[MACE-MPA-0 (machine-learned potential)] ThAu [Cmcm, no. 63], +1% isotropic strain within the (001) plane: volume per atom = 26.6 A^3/atom
[PBEsol] NbPtNi [Imm2, no. 44]: volume per atom = 14.2 A^3/atom
[PBE] Na3Mn4Ge4 [I-43m, no. 217]: volume per atom = 19.8 A^3/atom
[PBE+D4] InGaAsSb [Pm]: volume per atom = 28.8 A^3/atom
[PET-MAD-S 1.6 (machine-learned potential)] Hf2PtNiGe2 [P-4m2, no. 115], +2% isotropic strain within the (001) plane: volume per atom = 18.2 A^3/atom
[r²SCAN] TaMo3 [Pm-3m, no. 221]: volume per atom = 16.6 A^3/atom
[vdW-DF-cx] TaVO5 [P2/m, no. 10], external pressure of 5 GPa: volume per atom = 11.9 A^3/atom [experiment: TaVO5 (Pnma) at ambient pressure: volume 16.19 Å³/atom (diffraction)]
[LDA] half-Heusler NbCoSb [F-43m, no. 216]: volume per atom = 17.0 A^3/atom
[MACE-MPA-0 (machine-learned potential)] vacancy-ordered double perovskite Cs2SnCl6, uniaxial strain ε = +1.6% along [001]: volume per atom = 35.0 A^3/atom [experiment: unstrained Cs2SnCl6 (Fm-3m): volume 30.78 Å³/atom (diffraction)]
[MACE-MPA-0 (machine-learned potential)] Ga2Al3P3As2 [R3m, no. 160], uniaxial strain ε = +0.75% along [0001]: volume per atom = 21.9 A^3/atom
[PBE] MnCoB8 [P2/m, no. 10], -1.5% isotropic strain within the (001) plane: volume per atom = 7.1 A^3/atom
[LDA] B2NP [Pmm2, no. 25], external pressure of 1.5 GPa: volume per atom = 11.4 A^3/atom
[PET-OMat-S (machine-learned potential)] PbCdTe2 [R-3m, no. 166], +1.5% isotropic strain within the (0001) plane: volume per atom = 32.5 A^3/atom
[CHGNet 0.3.0 (machine-learned potential)] Mg5ZnO6 [C2/m, no. 12]: volume per atom = 9.7 A^3/atom
[GFN1-xTB (tight binding)] zinc blende SiSn: volume per atom = 27.4 A^3/atom
[Stillinger-Weber (force field)] CdHgSe2 [P3m1, no. 156]: volume per atom = 27.9 A^3/atom